Calculated properties

DFT (r2SCAN) run on beta-gallium sesquiselenide finished: volume = 25.2 Å^3/atom; vs expt.: volume 24.56 Å³/atom (diffraction)